DFT results

Compound; Space group; Theory; Remark; E_form [eV per atom]; observed
Fe8PtNi3; P-3m1, #164; MACE-MPA-0 (machine-learned potential); -; 0.1; -
K6Cl5I; Cmmm; PET-OMAD-S (machine-learned potential); -; -1.9; -
MgGeAs2; P3m1, #156; SCAN; -; -0.2; -
TiPt3Si4; Pm, #6; r²SCAN; -; -0.6; -
LaYCu2Sb4; P4mm, #99; r²SCAN; -; -0.8; -
Ge2Sb2Te5; R3m, #160; r²SCAN+rVV10; doubtful: it includes the strain energy of another functional's geometry; -0.1; Ge2Sb2Te5 (layered tetradymite-like, P-3m1): formation enthalpy = -96.16 kJ/mol (298 K, silver-saturated, extrapolated from 455-505 K, EMF of galvanic cells)
Ca2BrI3; P3m1; LDA; doubtful: it includes the strain energy of another functional's geometry; -2.1; -
CrW2CN2; Amm2, #38; GGA-PBEsol; -; -0.4; -
InAl3AsP3; Cm; r²SCAN; -; -0.6; -
rock-salt YS; Fm-3m; PET-OMAD-S (machine-learned potential); -; -2.2; -
Hf2NSe; Pmm2, #25; GGA-PBE; -; -1.1; -
Zr2VCN2; P-3m1, #164; vdW-DF; doubtful: it includes the strain energy of another functional's geometry; -1.4; -
ordered In0.5Al0.5N; Pmc2_1, #26; GGA-PBE; -; -0.6; -
ordered Cs0.5Na0.5H; R-3m, #166; revTPSS; doubtful: it includes the strain energy of another functional's geometry; -0.2; -
tetrataenite (NiFe); -; GGA-PBEsol; -; -0.1; -
LiAsF6; R-3; PET-MAD-S 1.6 (machine-learned potential); -; -2.5; -
beta′-MgAg; -; GGA-PBEsol; -; -0.3; formation enthalpy = -36.9 kJ/mol (273 K, tin solution calorimetry)
Sn3ReS6Se2; P3m1, #156; revTPSS; doubtful: it includes the strain energy of another functional's geometry; -0.1; -
Nb3AsP2; C2; PET-OMAD-S (machine-learned potential); -; -1.0; -
MgAgP; Pnma, #62; GGA-PBEsol; doubtful: it includes the strain energy of another functional's geometry; -0.3; -
Na2ScTe2F; Cmmm, #65; SevenNet-0 (machine-learned potential); -; -1.6; -
SiSn; R3m; revTPSS; doubtful: it includes the strain energy of another functional's geometry; 0.2; -
TaW3S8; P-6m2, #187; optB88-vdW; -; -1.1; -
MoTaSe2Te2; P3m1, #156; PET-OMat-S (machine-learned potential); doubtful: it includes the strain energy of another functional's geometry; -0.5; -